DFT results

Q: What does PBEsol give for delafossite AgInO2 (space group R-3m) (-2% strain applied along the [11-20] axis)?
A: The average volume per atom is 14.5 Å3/atom.
In experiments on unstrained AgInO2 (R-3m), the volume is 14.63 Å³/atom (diffraction).

Task: estimate the r2SCAN result for Hg4MgSeTe4 (space group Imm2) (P = 4 GPa).
Answer: average volume per atom 31.1 Å3/atom

Q: What does r2SCAN+rVV10 give for Ga2Mn2S5 (space group P-3m1) (remark: not the ground state)?
A: The average volume per atom is 19.9 Å3/atom.

Q: What does AM05 give for L12 CrPt3 (space group Pm-3m)?
A: The average volume per atom is 14.3 Å3/atom.
As measured, it has a volume of 14.52 Å³/atom (diffraction).

Task: estimate the PET-OMat-S+D3(BJ) (machine-learned potential) result for I6Mg2Zn (space group C2/m).
Answer: average volume per atom 32.9 Å3/atom

Q: What does PET-OMAD-S (machine-learned potential) give for AgF3 (space group R-3c)?
A: The average volume per atom is 15.9 Å3/atom.

Task: estimate the MACE-MPA-0 (machine-learned potential) result for GaTa (space group Cmcm).
Answer: average volume per atom 16.3 Å3/atom

Q: What does r2SCAN give for AuMgSe4Zn2 (space group I-42m)?
A: The average volume per atom is 24.2 Å3/atom.

Task: estimate the r2SCAN result for Ga5AlAs4Bi2 (space group P3m1).
Answer: average volume per atom 25.7 Å3/atom

Q: What does r2SCAN give for CGa2 (space group P6_3/mmc)?
A: The average volume per atom is 13.7 Å3/atom.

Task: estimate the HSE06 result for CuHfInPd (space group F-43m) (ε_biax = +1.5% in the (110) plane).
Answer: average volume per atom 17.3 Å3/atom

Task: estimate the HSE06 result for AgP3O6 (space group P2/m).
Answer: average volume per atom 14.6 Å3/atom

Task: estimate the r2SCAN result for PdPt5Ta4 (space group Amm2).
Answer: average volume per atom 16.0 Å3/atom

Q: What does Tersoff (force field) give for CSi3 (space group Pmn2_1) (ε_biax = -0.5% in the (100) plane)?
A: The average volume per atom is 14.2 Å3/atom.

Task: estimate the HSE06 result for CoSn2 (space group Fm-3m).
Answer: average volume per atom 18.9 Å3/atom
Experiment gives CoSn2 (I4/mcm) a volume of 18.42 Å³/atom (diffraction).

Task: estimate the r2SCAN result for Hf2ZnZr3 (space group P4/mmm).
Answer: average volume per atom 21.5 Å3/atom